- Ac2CoCrO6 (actinium cobalt chromium oxide) (R-3, rhombohedral): r²SCAN+U cell volume per atom 12.0 Å³ per atom
- schafarzikite-type NiSb2O4: DFT (r2SCAN) cell volume per atom 15.0 Å³ per atom [experimental value: volume 14.79 Å³/atom (diffraction)]
- SrLaF5 (strontium lanthanum fluoride) (P4/mmm, tetragonal): r²SCANh cell volume per atom 13.7 Å³ per atom
- YNiSi3 (yttrium nickel silicide) (Cmmm, orthorhombic): DFT (PBE) cell volume per atom 16.4 Å³ per atom [experimental value: YNiSi3 (Amm2): volume 16.59 Å³/atom (diffraction)]
- Li2PbF6 (lithium lead fluoride) (P-31m, trigonal): DFT (PBE) cell volume per atom 12.0 Å³ per atom
- Ba3Mo2O6 (barium molybdenum oxide) (I4/mmm, tetragonal): r²SCAN+U cell volume per atom 16.3 Å³ per atom
- PbSO4 (C2/m, monoclinic): DFT (PBE) cell volume per atom 18.0 Å³ per atom
- Cs2PbTa2O7 (Fmm2): DFT (r2SCAN) cell volume per atom 16.4 Å³ per atom
- SbSeBr (Pnma, orthorhombic): r²SCAN+D4 cell volume per atom 29.4 Å³ per atom
- monoclinic Ag2Te: DFT (PBEsol) cell volume per atom 22.9 Å³ per atom [experimental value: volume 22.58 Å³/atom (295 K, diffraction)]
- (ClO2F)2(Cl2)(ClF3)2 (P-1, triclinic): DFT (r2SCAN) cell volume per atom 18.6 Å³ per atom
- LiCo2Ge4 (lithium cobalt germanide) (R-3m, rhombohedral): DFT (r2SCAN) cell volume per atom 13.4 Å³ per atom